fergusonite LuNbO4 (C2/c) | r2SCAN meta-GGA | V/N: 12 Å3/atom
monoclinic Co2TeSeS2 (P21), 2 + 2 superlattice | BEEF-vdW (remark: doubtful: the cells may be in different spin or electronic states, so their differences needn't come from the stated change) | V/N: 17 Å3/atom
NbWC2 (Pmc21), 4 + 4 superlattice | DFT (PBEsol) | V/N: 11 Å3/atom
GeSe2 (I-42d) | HSE06 hybrid DFT | V/N: 29 Å3/atom
orthorhombic CuAsSe (Pnma) | DFT (PBEsol) | V/N: 21 Å3/atom [lab value: CuAsSe (Pbcn): volume = 21.29 Å³/atom (diffraction)]
rhombohedral Y2Ir3Ga (R-3m) | DFT (PBEsol) | V/N: 18 Å3/atom
VSeS (P-3m1), 4 + 4 superlattice | rev-vdW-DF2 | V/N: 18 Å3/atom
HfInN2 (P4/mmm), 3 + 3 superlattice | PET-OMat-S (machine-learned potential) | V/N: 13 Å3/atom